According to DFT-HSE06, Cl5 Cu1 Fr2 [P4/mmm, no. 123] has a magnetic moment of 0.1 Bohr magnetons per atom.

According to DFT-HSE06, MgVO3 [Cmcm] has a magnetic moment of 0.2 Bohr magnetons per atom.

According to DFT-r2SCAN, Au1 Ni3 [Pm-3m, no. 221] has a magnetic moment of 0.5 Bohr magnetons per atom. Measurements on Ni0.75Au0.25 (alloy, Fm-3m) find a saturation moment per atom of 0.32 μB (quenched solid solution, from saturation magnetisation extrapolated to 0 K).

According to DFT (LDA), Na2MnSnCl6 [R3] (on the lattice of Na2MnSnBr6) has a magnetic moment of 0.5 Bohr magnetons per atom.

According to DFT (LDA), Fe1 Rh1 Zr2 [P4/mmm, no. 123] has a magnetic moment of 0.2 Bohr magnetons per atom.

At the DFT-r2SCAN level, Ni2AuIn [P4/mmm] (on the lattice of Pd2AuIn) shows a magnetic moment of 0.0 Bohr magnetons per atom.

At the DFT-HSE06 level, Co4 Ni1 Sc5 [P4/mmm, no. 123] (+2.4% strain along [100], no Poisson relaxation) (remark: doubtful: the cells may be in different spin or electronic states, so their differences needn't come from the stated change) shows a magnetic moment of 0.2 Bohr magnetons per atom.

At the DFT-r2SCAN level, Co2 Cs1 O4 Rb3 [Amm2, no. 38] shows a magnetic moment of 0.6 Bohr magnetons per atom.

According to DFT-PBEsol, Co2 P2 Y1 [I4/mmm, no. 139] ((100) plane strained biaxially by -2.4%, remaining dimensions unchanged) has a magnetic moment of 0.2 Bohr magnetons per atom.

According to HSE12s, Mn1 Ni4 Pt1 [Cmmm, no. 65] (-0.75% strain applied along the [100] axis) has a magnetic moment of 1.4 Bohr magnetons per atom.

At the TM level, Al1 Co3 [Fm-3m, no. 225] shows a magnetic moment of 1.1 Bohr magnetons per atom.

At the SCAN+rVV10 level, ilmenite nickel titanate (-0.5% strain applied along the [0001] axis) (remark: not the ground state) shows a magnetic moment of 0.4 Bohr magnetons per atom. In the lab, unstrained NiTiO3 (R-3) shows a saturation moment per atom of 0.446 μB (in a saturating field, 1.5 K, pulsed-field magnetisation).

At the DFT-PBEsol level, Cu1 Ge2 Mn1 Y1 [I-4m2, no. 119] (+1.5% strain along [110], no Poisson relaxation) shows a magnetic moment of 0.6 Bohr magnetons per atom.

At the MS-B86bl level, VMn2 [C2/m] (remark: doubtful) shows a magnetic moment of 1.4 Bohr magnetons per atom.

According to DFT-HSE06, Ni3In [Pm-3m] (+2% uniaxial strain along [110]) has a magnetic moment of 0.4 Bohr magnetons per atom.

According to SCAN, Co1 Mn2 Sn1 [F-43m, no. 216] (under biaxial strain of +1% in the (111) plane) (remark: doubtful: the run may have ended in a false, metastable or unconverged electronic or spin state) has a magnetic moment of 2.3 Bohr magnetons per atom. In experiments on unstrained Co1 Mn2 Sn1 (F-43m), the saturation moment per atom is 0.745 μB (polycrystal, 5 K, SQUID).

According to DFT-HSE06, Mg1 Ni1 O2 [Pmmm, no. 47] has a magnetic moment of 0.0 Bohr magnetons per atom.

According to DFT-HSE06, Au4 Hf1 Mn1 [C2/m, no. 12] ([010], [100] shear strain component = +4.5%) has a magnetic moment of 0.8 Bohr magnetons per atom.

According to DFT-PBEsol, MgPt2Ni [Cmmm] has a magnetic moment of 0.0 Bohr magnetons per atom.

According to DFT-HSE06, ferric arsenate [I4₁md, no. 109] (remark: doubtful: the run may have ended in a false, metastable or unconverged electronic or spin state) has a magnetic moment of 0.2 Bohr magnetons per atom.

At the DFT-r2SCAN level, orthorhombic copper germanate (-1.5% strain along [010], no Poisson relaxation) (remark: not the ground state) shows a magnetic moment of 0.2 Bohr magnetons per atom.

At the r2SCAN50 level, Cr1 F6 Sb1 [R-3, no. 148] shows a magnetic moment of 0.4 Bohr magnetons per atom.

At the PBEsol+SOC level, Co7Au [Fm-3m] shows a magnetic moment of 1.5 Bohr magnetons per atom.

According to DFT-r2SCAN, Te4 V1 W1 [Amm2, no. 38] has a magnetic moment of 0.2 Bohr magnetons per atom.